Calculated properties

Formula	Symmetry	Case	Method	Result	observed
Ga₂SnSe₃	P-3m1, No. 164	spin-restricted	r2SCAN+rVV10	formation energy -0.57 eV per atom	-
SnGe₂O₆	C2/c, No. 15	(110) surface plane	r2SCAN meta-GGA	surface energy 0.93 J/m²	-
fluorite-type CoSi₂	-	-	r2SCAN meta-GGA	formation energy -0.40 eV per atom	formation enthalpy -0.341 eV/atom (powder, 298 K, Knudsen effusion mass spectrometry)
CdInPS	P3m1, No. 156	-	HSE06 hybrid DFT	calculated least direct gap 1.62 eV	-
AgCuO₃	Cc, No. 9	-	r2SCAN meta-GGA	calculated least direct gap 0.66 eV	-
Rh2Te	Fm-3m	-	r2SCAN meta-GGA	volume 18.1 Å³ per atom	-
ZnInGaGeAs₄	I-4, No. 82	-	HSE06 hybrid DFT	volume 24.2 Å³ per atom	-
ordered Hf₀.₅Ti₀.₅O₂	P2/c, No. 13	-	HSE06 hybrid DFT	calculated band gap 4.83 eV	Hf0.5Ti0.5O2 (orthorhombic, Pbcn): optical gap 3.42 eV (film, annealed, indirect allowed transition, XPS Hf:Ti 0.38:0.62, optical absorption)
CaLaAgSe₂S	Pnma, No. 62	-	r2SCAN meta-GGA	density 5.26 g/cm³; energy above competing phases 64 meV/atom; cohesive energy 4.59 eV/atom	-
KTeO3	I4	-	HSE06 hybrid DFT	calculated least direct gap 2.61 eV	-
elpasolite K₂NaFeF₆	-	(210) surface plane	r2SCAN meta-GGA	surface energy 0.59 J/m²	-
PbSnC₄N₂H₁₆I₄Br₂	P1, No. 1	-	HSE06 with spin-orbit coupling	excess of the least direct gap over the band gap with spin-orbit coupling in HSE06 0.01 eV	-
Li₃Nd₂BiTe₂O₁₂	I4₁/acd, No. 142	-	r2SCAN meta-GGA	bulk modulus 123 GPa	-
Cu₇Ag	Fm-3m, No. 225	-	r2SCAN meta-GGA	density 9.38 g/cm³; energy above competing phases 71 meV/atom; cohesive energy 3.70 eV/atom; states at Fermi level 0.28 per eV per atom	-
Sb2O3	Iba2	-	DFT-LDA	calculated band gap 1.88 eV	Sb2O3 (senarmontite, Fd-3m): band gap 4.2 eV
YSc2N3	P-3m1	-	r2SCAN meta-GGA	formation energy -2.05 eV per atom	-
ScNiZn	Cmcm	(021) surface, no spin	r2SCAN meta-GGA	surface energy 1.63 J/m²	-
chalcopyrite LiInTe₂	-	gap: G0W0, wavelength: 589, thickness: 500	G0W0 from r2SCAN	calculated band gap by G0W0 to which the spectrum is moved 2.74 eV	band gap 1.5 eV (tetragonal, direct)
Cd3FeSe4	Pmm2	(110) surface	r2SCAN meta-GGA	surface energy 0.59 J/m²	-
PaOs₂	C222₁, No. 20	-	r2SCAN, from the Fermi surface	mean plasma frequency 1.68 eV	-
K₃TeSe₂Cl	Amm2, No. 38	-	DD-RSH-CAM with spin-orbit coupling	calculated excess of the least direct gap over the band gap by DD-RSH-CAM 0.24 eV	-
HfZrAl₅Si	Imm2, No. 44	-	r2SCAN meta-GGA	volume 16.6 Å³ per atom	-
Na₂NiF₄	Pbam, No. 55	(111) surface plane	r2SCAN meta-GGA	surface energy 0.60 J/m²	-
HgAu₂SnS₄	C2/m, No. 12	-	r2SCAN meta-GGA	net magnetic moment 0.00 μB per atom	-
Ni₂Be₂P	P3m1, No. 156	-	r2SCAN meta-GGA	phonon-limited resistivity at 300 K along the best direction in r2SCAN 8.30 μΩ cm; ratio of the highest to the lowest resistivity by direction in r2SCAN 1.09; phonon-limited resistivity at 77 K by Ziman's formula in r2SCAN 0.67 μΩ cm; rise of the phonon-limited resistivity with temperature at 300 K 0.427 % per K; Drude lifetime of the electrons at 300 K in r2SCAN 20.5 fs; plasma energy in r2SCAN 5.28 eV	-
delta-LaB₃O₆	-	-	r2SCAN meta-GGA	shear modulus 112 GPa; Young's modulus 279 GPa	-
CuHgZnGaTe4	I-4	-	r2SCAN meta-GGA	volume 29.5 Å³ per atom	-
L11 PtCu	-	-	r2SCAN meta-GGA	formation energy -0.18 eV per atom	-
Li₂MgMo₆CN₈	R3m, No. 160	-	anisotropic Eliashberg theory in r2SCAN	superconducting temperature by anisotropic Eliashberg theory in r2SCAN 9.4 K	-
cuprite Cu₂O	-	-	r2SCAN+rVV10	largest acousto-optic figure of merit for longitudinal sound 32.32 10⁻¹⁵ s³/kg; largest Brillouin figure n⁷p²/ρv 1351 10⁻⁹ m² s/kg; change of the mean refractive index with pressure 11.74 10⁻³ per GPa; largest stress-optic coefficient 127.09 per TPa	-
Al₇Si₂P₇	R3m, No. 160	-	r2SCAN meta-GGA	calculated band gap 0.89 eV	-
Bi2NiO6	Pbcn	-	r2SCAN meta-GGA	largest atomic moment 1.63 μB; magnetisation 0.00 T; lead of parallel spins over the best other order -11 meV per magnetic atom	-